DFT results

Calculations on 2H-GeSi (+1.2% biaxial strain parallel to (11-20)) with GFN1-xTB (tight binding) yield a volume of 24 Å³/atom.

With PBE+U, we obtain for nickel(II) tellurite (NiTeO$_3$) (No. 62) a volume of 12 Å³/atom.

With GGA-PBE, we obtain for C$_3$N$_3$NbTi$_5$ (No. 156) a volume of 10 Å³/atom.

In the lab, unstrained TiAl2 (Cmmm) shows a volume of 16.09 Å³/atom (diffraction). Calculations on TiAl2 (Cmmm) (+2.4% uniaxial strain along [100]) with GGA-PBE yield a volume of 16 Å³/atom.

Calculations on KOs$_2$S$_6$ (No. 227) (pressurized to 4 GPa) with GGA-PBEsol yield a volume of 22 Å³/atom.